Formula, Symmetry, System, Method, Remark, Result, expt.
CsMnBiCl6, "P312, No. 149", -, PET-OMat-S (machine-learned potential), -, elastic stiffness constant C44 5.20 GPa; ν (Hill average) 0.319; aggregate compressional wave velocity V_P 2.647 km s⁻¹; transverse elastic wave velocity in the polycrystal 1.365 km s⁻¹; Debye characteristic temperature from elastic data 137.8 K, -
Sr2SnO4, "P4_2/ncm, No. 138", -, OFR2, -, theoretical direct band gap 2.995 eV, "Sr2SnO4 (Cmce): optical gap 4.6 eV (roughly, at an unstated temperature, by optical absorption)"
Ba2CN2Cl2, "C2/m, No. 12", fixed Eu2CN2Cl2 cell, r²SCAN, -, theoretical direct band gap 4.525 eV, -
TaRu5Si4, P4/mmm, -, r2SCAN+SOC, doubtful: it includes the strain energy of another functional's geometry, ΔH_f -0.62 eV atom⁻¹, -